First-principles data

* TaPtSi (P-62m): DFT-r2SCAN elastic tensor component C33 344.6 GPa, elastic tensor component C44 131.2 GPa, Poisson's ratio (Hill) 0.293, longitudinal wave speed c_L in a polycrystal 5.154 km s⁻¹, speed of sound (shear waves, polycrystal) 2.787 km s⁻¹, elastic Debye temperature θ_D 374.1 K; vs lab value: TaPtSi (Pnma): Debye temperature = 318 K (polycrystal, calorimetric, low-temperature specific heat)
* CsRbCdFeH₆ (P3m1): DFT-r2SCAN elastic tensor component C33 138.2 GPa, elastic tensor component C44 6.79 GPa, Poisson's ratio (Hill) 0.264, longitudinal wave speed c_L in a polycrystal 3.258 km s⁻¹, speed of sound (shear waves, polycrystal) 1.846 km s⁻¹, elastic Debye temperature θ_D 240.9 K